First-principles data

* Sc2TaNbN4 (P3m1): PBE volume 11.0 Å³ per atom
* Co$_6$TaW (P-6m2): PBEsol volume 11.3 Å³ per atom
* Mo$_2$W (Fmmm), +0.75% (001) biaxial strain: EAM (force field) volume 15.9 Å³ per atom
* SnSb2Se2Te2 (R-3m), +0.8% biaxial strain in the (0001) plane: PBEsol volume 27.9 Å³ per atom
* CdHgTe$_2$ (P-4m2): PBE+D3 volume 34.3 Å³ per atom
* BaGeO$_2$S (P4/mmm), at a pressure of 10 GPa: CHGNet 0.3.0 (machine-learned potential) volume 15.1 Å³ per atom
* NbO$_4$P (Cmmm): SevenNet-0 (machine-learned potential) volume 9.7 Å³ per atom
* CGe$_2$Sn (R3m): MACE-MPA-0 (machine-learned potential) volume 19.5 Å³ per atom
* dibismuth tritelluride (R-3m), +1.5% (0001) biaxial strain: PBE+D3(BJ) volume 33.9 Å³ per atom [observed: unstrained Bi2Te3 (R-3m): volume 33.95 Å³/atom (diffraction)]
* N$_3$NbV$_2$ (P-6), +1.5% (0001) biaxial strain: r2SCAN volume 10.3 Å³ per atom
* trigonal Te (P3121), -1% biaxial strain in the (0001) plane: PBE+D3(BJ) volume 31.6 Å³ per atom [observed: unstrained Te (P3121): volume 33.99 Å³/atom (diffraction)]
* CoFe (Cmmm): SevenNet-l3i5 (machine-learned potential) volume 11.4 Å³ per atom [observed: CoFe (Pm-3m): volume 11.66 Å³/atom (diffraction)]